DFT results

We ran PBEsol on Pt5AgP in P4/mmm and found that its basal-plane ρe-ph at 300 K is 15.88 μΩ·cm, its 300 K lattice-scattering resistivity along c is 19.65 μΩ·cm, its λ is 0.443 and its electronic mean free path at T = 300 K is 6.366 nm.
When GdGa3O6 in C2/m is calculated with mBEEF (remark: doubtful: it includes the strain energy of another functional's geometry), the enthalpy of mixing ΔH_mix from the C2/m end members Ga2O3 and Gd2O3 is 57.33 meV per atom.
When Ag2RhO2F in P-3m1 is calculated with RPA@r²SCAN, the formation enthalpy is -0.7 eV per atom.
We ran SevenNet-l3i5+D3(BJ) (machine-learned potential) on Be4ZnS5 in R3m and found that its incompressibility is 91 GPa.
We ran PBEsol+D3 on CsRb2SbF6 in R3 and found that its formation enthalpy is -2.9 eV per atom.
We ran PBEsol on Na2PdF6 in P-3m1 (at 5 GPa) and found that its calculated direct band gap is 1.931 eV.
When hexagonal diamond Si (+3% (10-10) biaxial strain) is calculated with HSE06, the calculated Eg is 0.7 eV. Measurements on unstrained Si (4-layer polytype, P63/mmc) find a band gap of 1.2 eV (optical transmission).
We ran r²SCAN+SOC on BaGa4Si3 in P4/mmm and found that its formation enthalpy is -0.1 eV per atom.